Computed values

According to PBE, rhombohedral TaW3(0001) [R-3m, no. 166] (4.6 Å thin film) has a surface energy of 3.41 J/m2.

According to B3LYP, a neutral vacancy on the B sublattice in rhombohedral barium hexaboride (BaB6) [R-3m, no. 166] (28-atom supercell at +3% (111) epitaxial strain) (remark: doubtful) has a net spin moment of the cell of 0.500 μB and a largest spin moment on one atom of 0.183 μB.

According to PBEsol, monoclinic Y2ScGaN4 [Cm, no. 8] (remark: doubtful) has a static dielectric constant of 60.5.

At the MACE-MPA-0 (machine-learned potential) level, MoAlB MAB phase [Cmcm, no. 63] shows a volume of 11.5 Å³/atom. Experimentally, MoAlB (Cmcm) has a volume of 11.61 Å³/atom (diffraction).

At the PBEsol level, a freestanding sheet of Al2SeS (remark: doubtful) shows an electron affinity of 4.10 eV.

According to PBE, the (11-20) facet of rhombohedral zinc tin nitride (ZnSnN2) [R3m, no. 160] (6.8 Å thin film) has an electron affinity of 4.95 eV.

At the r2SCAN level, the (110) surface of Ni3In2Bi2 [C2/m] (7.9 Å film) shows a surface energy of 0.89 J/m2.

At the r2SCAN level, a neutral Hg vacancy in FePt2Hg [P4/mmm] (32-atom cell) shows a density of states within about 0.4 eV of the Fermi level of 0.511 states/eV per atom, a spin polarisation near the Fermi level of -51.29 % and a largest spin moment on one atom of 3.490 μB.

At the HSE06 level, the (001) surface of In2WO6 [P42/mnm] (4.8 Å film) shows a calculated band gap of 2.32 eV.

According to LDA, trigonal Ga5AlP6 [P3m1, no. 156] has a calculated widest gap near the Fermi level of 1.415 eV and a calculated gap between filled and empty levels of 1.415 eV.

According to PBE, orthorhombic TiMo(100) [Cmmm, no. 65] (4.8 Å thin film) has a density of states within about 0.2 eV of the Fermi level of 1.421 states/eV per atom.

According to PBEsol, cubic CoTi(110) [Pm-3m, no. 221] (4.2 Å thin film) (remark: doubtful) has a surface energy of 1.97 J/m2.

According to RPBE, Heusler VCo2Sn(110) (6.4 Å thin film) has a magnetic moment of 0.41 μB/atom.

At the r2SCAN level, Sn substituting for Si in fluorite-type CoSi2 [Fm-3m] (1 in 16) shows a substitution energy of 1.82 eV.

At the rev-vdW-DF2 level, a sheet of BAs [P63/mmc] (3 layers) shows an electron affinity of 5.05 eV.

At the LDA level, tetragonal YZnAsO(100) [P4/nmm, no. 129] (7.9 Å thin film) shows an ionization potential of 3.71 eV.

According to PBE, rutile hafnium oxide(001) (4.8 Å thin film) (remark: doubtful: it includes the strain energy of another functional's geometry) has a surface energy of 2.25 J/m2.

According to PBEsol, orthorhombic HfTa2Si6(001) [C222, no. 21] (6.6 Å thin film) has a work function of 4.19 eV.

According to LDA, a freestanding sheet of monoclinic TaSnSe4 [P2/m, no. 10] (2 ML) has a work function of 5.59 eV.

At the PET-OMAD-S (machine-learned potential) level, a neutral vacancy on the Pd sublattice (next to 3 Au, 2 In, 3 Pd and 3 Sn) in trigonal Pd3AuInSn [P3m1, no. 156] (vs. pure elements, 36 atoms/cell) shows a formation energy of 0.73 eV.

According to HSEsol, alpha-cristobalite SiO2 [P41212] has a calculated smallest direct gap of 7.565 eV. When SiO2 (P42/mnm) is measured, the optical gap is 8.75 eV (single crystal, 290 K, optical absorption threshold).

At the PBE level, monoclinic Cd5STe4 [Cm, no. 8] shows an electron effective mass of 0.06 m_e.

According to PBE, orthorhombic TiTaW2 [Cmm2, no. 35] (remark: without LO-TO splitting) has a highest zone-center phonon of 218 cm-1.

According to HSE06@PBE, a freestanding sheet of monoclinic W2S3Se [Pm, no. 6] (2 ML) has a calculated smallest direct gap of 2.026 eV.